Compound	Symmetry	System	Functional	Remark	Result	experiment
bcc Ti	-	-	PBE	-	density of states N(E) averaged over approximately EF ± 0.2 eV 2.304 states/eV per atom; average Fermi velocity 2.971 10⁵ m/s	-
CoNi3	P4/mmm	-	WC	-	density of states N(E) averaged over approximately EF ± 0.2 eV 1.512 states/eV per atom; average Fermi velocity 1.903 10⁵ m/s; spin polarization near EF -79.63 %; largest atomic spin magnetic moment 1.846 Bohr magnetons	CoNi3 (alloy, Fm-3m): ordered moment = 1.9 μB (for Co, neutron diffuse scattering)
GaLiSSe	P-6m2	same cell size and shape as InGaSSe	PBE+D3(BJ)	-	density of states N(E) averaged over approximately EF ± 0.2 eV 0.551 states/eV per atom	-
AuITe2	Pmma	under biaxial strain of -1% in the (001) plane	PBEsol	doubtful	density of states N(E) averaged over approximately EF ± 0.2 eV 0.117 states/eV per atom	-
Ca2P	R-3m	under biaxial strain of -0.5% in the (0001) plane	r²SCAN+D3(BJ)	-	density of states N(E) averaged over approximately EF ± 0.2 eV 0.495 states/eV per atom; average Fermi velocity 3.581 10⁵ m/s; strain energy 0.460 meV per atom; direction-averaged in-plane stress σip (positive for tension) -0.394 GPa	-
CVW	Pmn2_1	uniaxial strain ε = +1.6% along [100]	PBE	-	density of states N(E) averaged over approximately EF ± 0.2 eV 0.534 states/eV per atom; strain energy 3.313 meV per atom; uniaxial stress σ (positive in tension) 5.942 GPa	-
CN2NbTi2	P-3m1	under biaxial strain of -4.5% in the (0001) plane	PBEsol	doubtful: the k-mesh, or the interpolation on it, may be too coarse	density of states N(E) averaged over approximately EF ± 0.2 eV 0.367 states/eV per atom	-
LaSi2Zn2	Imm2	-	PBEsol	-	density of states N(E) averaged over approximately EF ± 0.2 eV 0.277 states/eV per atom	-
NbS2Te2W	-	2D slab	rVV10	-	density of states N(E) averaged over approximately EF ± 0.2 eV 0.685 states/eV per atom	-
OSn2Zr	Cmmm	-	PBEsol	-	density of states N(E) averaged over approximately EF ± 0.2 eV 0.379 states/eV per atom	-
AgAl4	P-6m2	under biaxial strain of -2% in the (11-20) plane	revPBE	-	density of states N(E) averaged over approximately EF ± 0.2 eV 0.371 states/eV per atom	-
Bi2MgZr	R-3m	uniaxial strain ε = -1% along [0001]	PBEsol	-	density of states N(E) averaged over approximately EF ± 0.2 eV 0.409 states/eV per atom; average Fermi velocity 4.996 10⁵ m/s; strain energy 0.338 meV per atom; uniaxial stress σ (positive in tension) -0.474 GPa	-
IrPt2Si4Ti	Pm	same cell size and shape as IrPt2NiSi4	revPBE	doubtful	density of states N(E) averaged over approximately EF ± 0.2 eV 0.323 states/eV per atom	-
InLiP2Y	Pmmm	-	PBEsol	doubtful: the k-mesh, or the interpolation on it, may be too coarse	density of states N(E) averaged over approximately EF ± 0.2 eV 0.311 states/eV per atom	-
PtS4Ta	P2/m	-	PBE+rVV10L	-	density of states N(E) averaged over approximately EF ± 0.2 eV 0.588 states/eV per atom	-
B2 AgMg	Pm-3m	-	PBE	-	density of states N(E) averaged over approximately EF ± 0.2 eV 0.294 states/eV per atom; average Fermi velocity 12.78 10⁵ m/s; modulus of rigidity (Hill average) 27.72 GPa; Young's modulus (Voigt–Reuss–Hill average) 72.72 GPa; single-crystal elastic constant C11 79.75 GPa; single-crystal elastic constant C12 56.58 GPa	C11 = 84 GPa (B2, single crystal, 298 K), C12 = 57.65 GPa (beta', single crystal, 200 K)
As4CsFe4Sr	C2/m	-	PBE	-	density of states N(E) averaged over approximately EF ± 0.2 eV 0.760 states/eV per atom; spin polarization near EF -20.73 %; largest atomic spin magnetic moment 1.403 Bohr magnetons	-
MoN2Zr	P-3m1	-	PBE+SOC	-	density of states N(E) averaged over approximately EF ± 0.2 eV 0.321 states/eV per atom; average Fermi velocity 3.412 10⁵ m/s	-
ZrS	P63/mmc	-	GFN1-xTB (tight binding)	doubtful: it relaxed to a cell whose proportions differ from the given one's by over 8%	density of states N(E) averaged over approximately EF ± 0.2 eV 3.645 states/eV per atom; average Fermi velocity 0.772 10⁵ m/s	-
CrNbSi	P-62m	uniaxial strain ε = +1.6% along [11-20]	PBEsol	-	density of states N(E) averaged over approximately EF ± 0.2 eV 0.524 states/eV per atom; strain energy 2.923 meV per atom; uniaxial stress σ (positive in tension) 4.412 GPa	-
CoNi2Si6	I4/mmm	under biaxial strain of +1% in the (110) plane	LDA	-	density of states N(E) averaged over approximately EF ± 0.2 eV 0.179 states/eV per atom	-
CNTi2	R-3m	-	PBE	-	density of states N(E) averaged over approximately EF ± 0.2 eV 0.337 states/eV per atom; average Fermi velocity 5.903 10⁵ m/s	-
Br4Cr2FeInO4	-	2D slab, same cell size and shape as InCr2FeO4Cl4	PBE	-	density of states N(E) averaged over approximately EF ± 0.2 eV 0.372 states/eV per atom; spin polarization near EF -15.27 %; largest atomic spin magnetic moment 3.630 Bohr magnetons	-
FeO6Pb2Ta	Pmm2	-	r2SCAN	-	density of states N(E) averaged over approximately EF ± 0.2 eV 0.085 states/eV per atom; spin polarization near EF -51.05 %; largest atomic spin magnetic moment 4.096 Bohr magnetons	FeO6Pb2Ta (alloy, R3m): ordered moment = 3.08 μB (for Fe, 10 K, neutron powder diffraction)